Simulation summary

triclinic Lu$_3$TaO$_4$N$_2$ (P1, triclinic) | HSE06 | volume: 13.6 Å³ per atom
rhombohedral NaMgI$_3$ (sodium magnesium iodide) (R$\bar{3}$, rhombohedral) | r²SCAN | volume: 35.4 Å³ per atom
monoclinic SiCl$_2$ (C2/m, monoclinic) | r2SCAN+D4 | volume: 30.5 Å³ per atom [measured: SiCl2 (C2/c): volume 30.35 Å³/atom (293 K, diffraction)]
orthorhombic TcF$_4$ (technetium fluoride) (Fdd2, orthorhombic) | r²SCAN | volume: 13.3 Å³ per atom
SiS (Pnma) | rev-vdW-DF2 | volume: 18.1 Å³ per atom
Ba2Mn2Bi2O (P63/mmc) | r2SCAN+rVV10 | volume: 28.4 Å³ per atom [measured: volume 28.68 Å³/atom (diffraction)]
orthorhombic NdCrO$_3$ | GGA-PBE | volume: 11.7 Å³ per atom [measured: volume 11.33 Å³/atom (diffraction)]
orthorhombic MnN$_2$ (manganese nitride) (C222, orthorhombic) | r²SCAN | volume: 13.1 Å³ per atom
tetragonal Np-In-Sn compound Np$_2$In$_5$Sn (P4/mmm, tetragonal) | r²SCAN | volume: 25.2 Å³ per atom
tetragonal LaTiGe (lanthanum titanium germanide) (P4/nmm, tetragonal) | r2SCAN+rVV10 | volume: 23.5 Å³ per atom
trigonal Nb-Au compound Nb$_5$Au$_7$ (P3m1, trigonal) | r²SCAN | volume: 17.3 Å³ per atom
orthorhombic Rb$_2$HfAs$_2$ (rubidium hafnium arsenide) (Ibam, orthorhombic) | GGA-PBE | volume: 37.3 Å³ per atom